Simulation summary

Crystal, Symmetry, System, Functional, Remark, Volume [Å3/atom], measured
GaIn2O6Sc, R3, -, PBE, -, 12.1, -
As2Ga3P, P3m1, "P3m1 ordering, 17% unlike pairs", PET-MAD-S 1.6+D3(BJ) (machine-learned potential), -, 21.6, -
rock-salt magnesium selenide, Fm-3m, -, SCAN, -, 20.3, -
ordered Zr0.375Ti0.625Si, Pmm2, pressurized to 4 GPa, PBE, -, 15.6, -
Ba2O6SnZr, Fm-3m, (001) in-plane biaxial strain of +2%, rigid-ion Morse (force field), -, 14.8, -
B5P6Sc, Amm2, -, PBE+D3(BJ), -, 15.5, -
CaNa3Se4Y, P-43m, -, PBEsol, -, 30.3, -
CuOPdSe, Cm, -, PET-OMat-S (machine-learned potential), -, 14.9, -
C8Si7Zr, P3m1, -, SevenNet-0 (machine-learned potential), -, 11.2, -
C5SiSn6, Cm, pressurized to 4 GPa, PBEsol, -, 16.3, -
Ba2Hf2N3Cl3, P-4m2, -, PET-MAD-S 1.6 (machine-learned potential), -, 21.1, -
rhombohedral germanium monoselenide, R3m, -, rev-vdW-DF2, -, 23.0, GeSe (Pnma): volume 22.91 Å³/atom (diffraction)
F4KNaNi, P4/mmm, -, PBE+U, -, 14.5, -
LiMnF3, R-3, -1% biaxial strain in the (11-20) plane, r2SCAN, -, 10.8, -
zinc-blende Sn0.5Ge0.5, -, -, PBEsol, -, 28.5, -
ScAlN2, Fd-3m, -, LDA, -, 9.5, -
wurtzite cadmium(II) selenide, -, -, r2SCAN, -, 29.0, volume 28.05 Å³/atom (diffraction)
rh-indium sesquioxide, -, -, RPBE, -, 13.9, volume 12.61 Å³/atom (diffraction)
B7ErFeHo2, Cmcm, -, PBE, -, 11.1, -
Ba2AlTaO6, Fm-3m, started as R-3, r2SCAN+D3(BJ), -, 12.6, -
CsH6KMn, F-43m, -, PBE, -, 18.2, -
ZrCl3, P63/mcm, -0.8% biaxial strain in the (0001) plane, LDA, -, 23.4, unstrained ZrCl3 (C2/m): volume 40.84 Å³/atom (diffraction)
lutetium orthotantalate, P-4m2, -, PBE, -, 11.5, LuTaO4 (P2/c): volume 11.92 Å³/atom (diffraction)
AuBiSeTe, R3m, -, PBEsol, -, 25.4, -
body-centered cubic arsenic, -, -, r2SCAN, -, 18.7, "As (R-3m): volume 21.52 Å³/atom (299 K, diffraction)"
β-tin(IV) nitride, -, uniaxial [0001] strain of +2%, PBE, -, 17.6, -
B2 NiZn, -, uniaxial [001] strain of -3.6%, r2SCAN, -, 11.6, unstrained NiZn (Pm-3m): volume 12.30 Å³/atom (diffraction)
W2C, Pbcn, -0.8% uniaxial strain along [001], PET-OMat-S (machine-learned potential), -, 12.6, -
GeSi11, P3m1, -, PBEsol, -, 20.2, -
ordered Sn0.5Ge0.5N, Ima2, (010) in-plane biaxial strain of -1.5%, PET-OMat-S (machine-learned potential), -, 14.1, -
As2SiO5, Cmc21, -, MACE-MPA-0 (machine-learned potential), doubtful: it relaxed to a cell whose proportions differ from the given one's by over 8%, 15.4, -
NbO6Pb2Ti, P4/mmm, -, SevenNet-l3i5 (machine-learned potential), -, 13.2, -